Computed values

AlB2-type yttrium diboride (space group P6/mmm)
functional: PBEsol
V/N: 12 Å³ per atom
experiment: volume 11.98 Å³/atom (diffraction)

fluorite-type LaH2 (space group Fm-3m)
functional: r2SCAN
V/N: 15 Å³ per atom
experiment: volume 15.17 Å³/atom (diffraction)

rock-salt calcium sulphide (space group Fm3̄m)
functional: PBEsol
theoretical band-gap energy: 2.2 eV
experiment: band gap 4.43 eV

InBN2 (space group P-4m2), -1% biaxial strain in the (110) plane
functional: GW (G0W0 from PBE)
theoretical smallest direct gap: 1.607 eV